Calculated properties

NbAl in P2_1/m / DFT-r2SCAN / volume per atom 17 Å³ per atom
C24H30O18P6Tb2 in P-1 / r²SCAN+rVV10 / volume per atom 10 Å³ per atom
SrSiN2 in Pna2_1 / DFT-r2SCAN / volume per atom 14 Å³ per atom [experimental value: SrSiN2 (P21/c): volume = 13.71 Å³/atom (150 K, diffraction)]
TiCuAg in P4/nmm / DFT-r2SCAN / volume per atom 15 Å³ per atom